First-principles data

When BaMgF4 (Cmc21) is measured, the optical gap is 9.5 eV (absorption onset from transmission and excitation spectra).
Q: What does HSEsol give for BaMgF4 [Cmc21]?
A: The theoretical band gap is 9.27 eV.

Task: estimate the HSE06 with independent particles, at long wavelengths result for double perovskite Ba2MnMoO6 [Fm-3m].
Answer: long-wave birefringence by independent particles on HSE06's bands 0.000 and long-wave refractive index by independent particles on HSE06's bands 2.20